Computed values

r²SCAN+D3(BJ) run on trigonal SnPt2S3Se3 in P3m1, -2.4% biaxial strain in the (0001) plane finished: volume = 21.0 Å³ per atom
MACE-MPA-0 (machine-learned potential) run on monoclinic Mo5Cu in C2/m finished: volume = 15.5 Å³ per atom
DFT (PBEsol) run on FeCo4In5 in P4/mmm, +1.6% uniaxial strain along [110] finished: volume = 14.8 Å³ per atom
SevenNet-l3i5 (machine-learned potential) run on Sr2ZrBiO6 in P21/c finished: volume = 15.2 Å³ per atom
rVV10 run on tetragonal oxygen (O) in P42/mnm (remark: doubtful: two programs disagree under rVV10) finished: volume = 16.7 Å³ per atom
DFT-LDA run on cubic plutonium monosilicide (PuSi) in F-43m (remark: not the ground state) finished: volume = 30.2 Å³ per atom [experiment: PuSi (Pnma): volume 21.85 Å³/atom (diffraction)]
vdW-DF-C09 run on trigonal Sn2PtSe6 in P-3m1 (remark: doubtful: it relaxed to a cell whose proportions differ from the given one's by over 8%) finished: volume = 23.6 Å³ per atom
HISS run on orthorhombic ZrCoNi in Cmcm finished: volume = 13.7 Å³ per atom
r2SCAN meta-GGA run on hexagonal Y2Rh6Al3B in P-6m2 finished: volume = 15.9 Å³ per atom
DFT (PBEsol) run on orthorhombic LiMgLa2Ru2Si4 in C222, +1.5% biaxial strain in the (001) plane finished: volume = 18.2 Å³ per atom
MACE-MPA-0 (machine-learned potential) run on rhombohedral Zn3In2Se6 in R3, +2.25% uniaxial strain along [11-20] finished: volume = 27.1 Å³ per atom
r2SCAN meta-GGA run on monoclinic La2NiGaO6 in C2/m, spins alternating (001) planes finished: volume = 11.6 Å³ per atom